r2SCAN run on AcSBr (space group P4/nmm) finished: lattice parameter along the a axis = 5.127 angstrom, c lattice constant = 7.338 angstrom, ρ = 5.836 g/cm³, average distance from each atom to its closest neighbor = 3.099 angstrom, average distance from S to its 4 nearest neighbors = 2.969 angstrom
r2SCAN run on tetragonal Nb2VRh (space group P4/mmm), +4.5% biaxial strain in the (001) plane finished: lattice parameter along the a axis = 3.298 angstrom, c lattice constant = 6.061 angstrom, ρ = 8.557 g/cm³, average distance from each atom to its closest neighbor = 2.773 angstrom, minimum first-shell coordination distance d_min of V = 2.765 angstrom, distance from V to its farthest first-shell neighbor = 2.765 angstrom
PBEsol run on tetragonal ScRuIn (space group I4mm) finished: lattice parameter along the a axis = 3.341 angstrom, c lattice constant = 9.488 angstrom, ρ = 8.181 g/cm³, average distance from each atom to its closest neighbor = 2.756 angstrom, average distance from Ru to its 14 nearest neighbors = 3.010 angstrom
r2SCAN+D3(BJ) run on trigonal ZrVI6 (space group P-31m) (remark: not the ground state) finished: lattice parameter along the a axis = 7.213 angstrom, c lattice constant = 6.745 angstrom, ρ = 4.937 g/cm³, average distance from each atom to its closest neighbor = 2.835 angstrom, minimum first-shell coordination distance d_min of Zr = 2.863 angstrom, distance from Zr to its farthest first-shell neighbor = 2.863 angstrom
PBEsol run on tetragonal Ba2Sr2P2O (space group I4/mmm) finished: lattice parameter along the a axis = 4.824 angstrom, c lattice constant = 16.60 angstrom, ρ = 4.539 g/cm³, average distance from each atom to its closest neighbor = 2.783 angstrom
PBEsol run on tetragonal Bi2O2Se (space group I4/mmm) finished: lattice parameter along the a axis = 3.874 angstrom, c lattice constant = 12.15 angstrom, ρ = 9.633 g/cm³, average distance from each atom to its closest neighbor = 2.504 angstrom, minimum first-shell coordination distance d_min of O = 2.315 angstrom, distance from O to its farthest first-shell neighbor = 2.315 angstrom; vs expt.: a = 3.891, c = 12.213 Å (diffraction)
r2SCAN run on Mg3Zn2O5 (space group R-3m), at 2 GPa finished: lattice parameter along the a axis = 2.983 angstrom, c lattice constant = 36.40 angstrom, ρ = 5.038 g/cm³, average distance from each atom to its closest neighbor = 2.096 angstrom, minimum first-shell coordination distance d_min of Mg = 2.085 angstrom, distance from Mg to its farthest first-shell neighbor = 2.101 angstrom
HSE06 run on Sc2InN3 (space group C2/c) finished: lattice parameter along the a axis = 5.553 angstrom, b-axis lattice constant = 9.631 angstrom, c lattice constant = 5.577 angstrom, ρ = 5.832 g/cm³, average distance from each atom to its closest neighbor = 2.230 angstrom, lattice parameter β (conventional cell) = 109.6 deg
r2SCAN run on monoclinic K3Ag2AuF6 (space group C2/m) (remark: doubtful: two programs disagree under PBEsol) finished: lattice parameter along the a axis = 6.520 angstrom
r2SCAN run on Nb3In (space group Pm-3n), at 6 GPa finished: lattice parameter along the a axis = 5.248 angstrom, ρ = 9.043 g/cm³, average distance from each atom to its closest neighbor = 2.701 angstrom; vs expt.: Nb3In (A15, Pm-3n): a = 5.303 Å (high-pressure phase)
r2SCAN run on tetragonal CaNiCuSi2 (space group I-4m2) finished: lattice parameter along the a axis = 4.010 angstrom, c lattice constant = 9.674 angstrom, ρ = 4.663 g/cm³, average distance from each atom to its closest neighbor = 2.487 angstrom
r2SCAN run on trigonal Tl2ZrF6 (space group P-3m1) finished: lattice parameter along the a axis = 6.120 angstrom, c lattice constant = 4.807 angstrom, ρ = 6.540 g/cm³, average distance from each atom to its closest neighbor = 2.188 angstrom, minimum first-shell coordination distance d_min of F = 2.018 angstrom, distance from F to its farthest first-shell neighbor = 2.018 angstrom
r2SCAN run on Rh5Cu (space group P4/mmm), at 8 GPa finished: lattice parameter along the a axis = 2.666 angstrom, c lattice constant = 10.99 angstrom, ρ = 12.29 g/cm³, average distance from each atom to its closest neighbor = 2.613 angstrom, minimum first-shell coordination distance d_min of Cu = 2.581 angstrom, distance from Cu to its farthest first-shell neighbor = 2.666 angstrom
r2SCAN run on Cu3O (space group P-31m), at 3 GPa finished: lattice parameter along the a axis = 4.695 angstrom, c lattice constant = 4.410 angstrom, ρ = 8.152 g/cm³, average distance from each atom to its closest neighbor = 2.046 angstrom, minimum first-shell coordination distance d_min of O = 2.046 angstrom, distance from O to its farthest first-shell neighbor = 2.046 angstrom
HSE06 run on cinnabar HgTe, +2% biaxial strain in the (11-20) plane finished: lattice parameter along the a axis = 4.778 angstrom, c lattice constant = 10.54 angstrom, ρ = 7.916 g/cm³, average distance from each atom to its closest neighbor = 2.687 angstrom, minimum first-shell coordination distance d_min of Hg = 2.686 angstrom, distance from Hg to its farthest first-shell neighbor = 2.688 angstrom; vs expt.: unstrained HgTe (F-43m): density 8.079 g/cm³ (single crystal, 290 K)
r2SCAN run on tetragonal CdSn4Te5 (space group I4/mmm) finished: lattice parameter along the a axis = 4.472 angstrom, c lattice constant = 31.43 angstrom, ρ = 6.474 g/cm³, average distance from each atom to its closest neighbor = 3.104 angstrom
r2SCAN run on CsMg4P2As (space group P4/mmm) finished: lattice parameter along the a axis = 4.412 angstrom, c lattice constant = 10.67 angstrom, ρ = 2.935 g/cm³, average distance from each atom to its closest neighbor = 2.736 angstrom
r2SCAN run on Ba2ScO3 (space group Immm), +0.75% uniaxial strain along [001] finished: lattice parameter along the a axis = 3.839 angstrom, b-axis lattice constant = 4.176 angstrom, c lattice constant = 13.86 angstrom, ρ = 5.497 g/cm³, average distance from each atom to its closest neighbor = 2.311 angstrom, minimum first-shell coordination distance d_min of Ba = 2.742 angstrom
r2SCAN run on MgZnO2 (space group Cmmm), at 4.5 GPa finished: lattice parameter along the a axis = 7.647 angstrom, b-axis lattice constant = 7.650 angstrom, c lattice constant = 3.264 angstrom, ρ = 4.233 g/cm³, average distance from each atom to its closest neighbor = 1.925 angstrom, minimum first-shell coordination distance d_min of Zn = 1.935 angstrom
r2SCAN run on monoclinic SiGe (space group C2/m) finished: lattice parameter along the a axis = 13.01 angstrom, b-axis lattice constant = 3.926 angstrom, c lattice constant = 6.792 angstrom, ρ = 3.917 g/cm³, average distance from each atom to its closest neighbor = 2.377 angstrom, lattice parameter β (conventional cell) = 100.0 deg
r2SCAN run on cubic TiAuIn (space group F-43m) finished: lattice parameter along the a axis = 6.294 angstrom, ρ = 9.579 g/cm³, average distance from each atom to its closest neighbor = 2.726 angstrom
r2SCAN run on rhombohedral Al5AsSb4 (space group R3m), at 1 GPa finished: lattice parameter along the a axis = 4.279 angstrom, c lattice constant = 52.44 angstrom, ρ = 4.174 g/cm³, average distance from each atom to its closest neighbor = 2.595 angstrom, minimum first-shell coordination distance d_min of As = 2.457 angstrom, distance from As to its farthest first-shell neighbor = 2.567 angstrom
r2SCAN run on ScGaAl2N4 (space group Pm), at 8 GPa finished: lattice parameter along the a axis = 4.987 angstrom, b-axis lattice constant = 3.184 angstrom, c lattice constant = 5.608 angstrom, ρ = 4.189 g/cm³, average distance from each atom to its closest neighbor = 1.888 angstrom, minimum first-shell coordination distance d_min of Ga = 1.924 angstrom
r2SCAN run on L12 TiRh3, +3% uniaxial strain along [111] finished: lattice parameter along the a axis = 3.845 angstrom, ρ = 10.43 g/cm³, average distance from each atom to its closest neighbor = 2.686 angstrom, minimum first-shell coordination distance d_min of Ti = 2.686 angstrom, distance from Ti to its farthest first-shell neighbor = 2.751 angstrom, ⟨ε_⊥⟩ = -0.564 %; vs expt.: unstrained TiRh3 (AuCu3 type, Pm-3m): a = 3.845 Å; unstrained TiRh3 (Pm-3m): density 10.51 g/cm³